Simulation summary

When Ti1 Zr8 (Pmmm) is calculated with r²SCAN, the volume per atom is 22.5 Å^3/atom.
We ran r²SCAN+rVV10 on ordered CoSe0.75S1.25 (R3) and found that its volume per atom is 15.0 Å^3/atom.
When Cd1 Sc2 Se4 (P-3m1) (no spin) is calculated with r²SCAN+rVV10, the volume per atom is 25.9 Å^3/atom.
We ran r²SCAN on Cu1 K1 Te4 Y2 (Cmcm) and found that its volume per atom is 31.5 Å^3/atom.
When B2 NdMg is calculated with r²SCAN, the volume per atom is 29.5 Å^3/atom. In the lab, NdMg (Pm-3m) shows a volume of 28.76 Å³/atom (diffraction).
When ScMnCoRh (F-43m) is calculated with r²SCAN, the volume per atom is 14.4 Å^3/atom.
We ran optB86b-vdW on Bi2O2(NO3)(OH) (Cm) and found that its volume per atom is 12.8 Å^3/atom.
We ran r²SCAN on Ca2 Ir2 Mg1 (C2/c) and found that its volume per atom is 21.7 Å^3/atom.
We ran r²SCAN on Cu3 S4 Sb1 (Pmn21) and found that its volume per atom is 19.4 Å^3/atom. In the lab, Cu3 S4 Sb1 (I-42m) shows a volume of 19.49 Å³/atom (diffraction).
We ran GGA-PBE on Ta2 V6 Zr1 (P-3m1) and found that its volume per atom is 15.6 Å^3/atom.
When Au3 Cs1 Na2 S3 (Pmma) is calculated with GGA-PBEsol, the volume per atom is 26.3 Å^3/atom.
We ran r²SCAN on Na2 Nb1 O6 Ru1 (Fm-3m) and found that its volume per atom is 11.7 Å^3/atom.